crystal  symmetry  theory  atomic volume [Å³/atom]  measured
CrAuS₂  R3m  MACE-MPA-0 (machine-learned potential)  18.5  volume = 18.78 Å³/atom (diffraction)